crystal, space group, case, method, cell volume per atom [Å^3/atom], measured
GaP, R-3m, -, MS2, 21, GaP (F-43m): volume = 20.24 Å³/atom (diffraction)
monoclinic HfTi3Si3Ge, Pm, -, PET-OMat-S (machine-learned potential), 16, -
rhombohedral In2Ga3As5, R3m, -, PBEsol, 25, -
cristobalite-type boron arsenate, -, +1% (110) biaxial strain, PET-MAD-S 1.6+D3(BJ) (machine-learned potential), 11, unstrained BAsO4 (I-4): volume = 11.26 Å³/atom (diffraction)
orthorhombic AlTaO4 (aluminum tantalate), Pnc2, -, PET-OMat-S (machine-learned potential), 10, AlTaO4 (C2/m): volume = 11.73 Å³/atom (diffraction)
rhombohedral TlInP2, R3m, -, r2SCAN, 27, -
HfZr2O6, P-3m1, at 2 GPa, PBE, 11, -
IrIn, Pm-3m, +2% biaxial strain in the (001) plane, AM05, 17, -